DFT results

| formula | symmetry | case | functional | remark | theoretical Eg^dir [eV] | lab value |
|---|---|---|---|---|---|---|
| Al3PAs2 | Imm2 | - | HSE06 hybrid DFT | - | 2.282 | - |
| CdK4P2 | R-3m | - | HSEsol | - | 1.578 | - |
| ordered Zr0.25Ti0.75O2 | P2/m | -1.5% equibiaxial strain in (100) | GFN1-xTB (tight binding) | - | 1.618 | - |
| HfZrSr2O6 | Amm2 | - | HSE06@PBE | - | 5.743 | - |
| zincblende magnesium sulfide | - | - | HSE06@PBE | - | 4.360 | - |
| KNaGa2Te4 | I422 | +1% uniaxial strain along [110] | HSE06 hybrid DFT | - | 1.336 | - |
| BaCaZr2O6 | P4/mmm | - | HSE06@PBE | - | 5.489 | - |
| AlGa5P6 | Cm | +1.5% equibiaxial strain in (001) | DFT (PBEsol) | - | 1.249 | - |
| ordered InSe0.5S0.5 | R3m | - | PBE0@PBE | - | 1.566 | - |
| ordered Sn0.5Ge0.5O2 | Pnc2 | - | LAK | - | 2.062 | - |
| Al3GaIn2As6 | Cm | - | r2SCAN meta-GGA | - | 0.967 | - |
| Nb2ZnCdSe7 | C2 | - | HSE06@PBE | - | 1.146 | - |
| tantalum pentoxide (Ta2O5) | Cmmm | under biaxial strain of +1% in the (100) plane, other dimensions fixed | r2SCAN meta-GGA | - | 3.200 | unstrained Ta2O5 (Amm2): band gap = 4.0 eV (powder, diffuse reflectance) |
| NaLiAg2Se2 | P4mm | - | GW (G0W0@PBE) | - | 0.676 | - |
| SnCsClI2 | Pmmm | - | PBEsol0 | - | 3.106 | - |
| NaAs | P212121 | under an applied pressure of 3 GPa | PBE0@PBE | doubtful: the cell may not be fully relaxed | 1.865 | - |
| TiPtSi | F-43m | -0.8% biaxial strain in the (001) plane | DFT (PBE) | - | 1.681 | - |
| SiC7 | P-43m | +0.8% equibiaxial strain in (001) | GW (G0W0@PBE) | - | 3.799 | - |
| ZrZnK2O4 | F-43m | under an applied pressure of 6 GPa | DFT (PBE) | - | 2.299 | - |
| SnCs2ICl5 | I4mm | +3% equibiaxial strain in (100) | DFT (PBEsol) | - | 1.742 | - |
| aluminum nitride (AlN) | Pa-3 | - | revPBE+D3(BJ) | - | 2.387 | AlN (F-43m): smallest direct gap = 5.93 eV (film, spectroscopic ellipsometry) |
| SnWO5 | Pm | - | HSE06@PBE | - | 2.818 | - |
| AlGaInAs3 | Cm | - | GW (G0W0@PBE) | - | 1.315 | - |
| SnSi3O8 | P2/m | - | GW (G0W0@PBE) | - | 4.952 | - |
| germanium selenide (GeSe) | - | freestanding sheet, +1.5% equibiaxial in-plane strain | HSE06@PBE | - | 1.680 | - |
| rock-salt BaO | Fm-3m | - | HSE06@PBE | - | 3.497 | smallest direct gap = 3.98 eV (NaCl type, single crystal, 2 K, direct gap at X point) |
| AlGaSc2O6 | P-6m2 | +1.5% equibiaxial strain in (10-10) | r2SCAN meta-GGA | - | 3.823 | - |
| ScAlN2 | Cm | +3% uniaxial strain along [001] | DFT (PBE) | - | 3.221 | - |
| Ba2CsPBr2 | P-6m2 | - | GW (G0W0@LDA) | - | 2.253 | - |
| SbVC2 | - | freestanding sheet, +1.2% equibiaxial in-plane strain | DFT (PBE) | - | 1.327 | - |
| stishovite (SiO2) | P42/mnm | +3% uniaxial strain along [100] | HSE06@PBE | - | 7.393 | unstrained SiO2 (P42/mnm): optical gap = 8.75 eV (single crystal, 290 K, optical absorption threshold) |
| Pb2HfTiO6 | P4/mmm | at 3 GPa | DFT-LDA | - | 1.632 | - |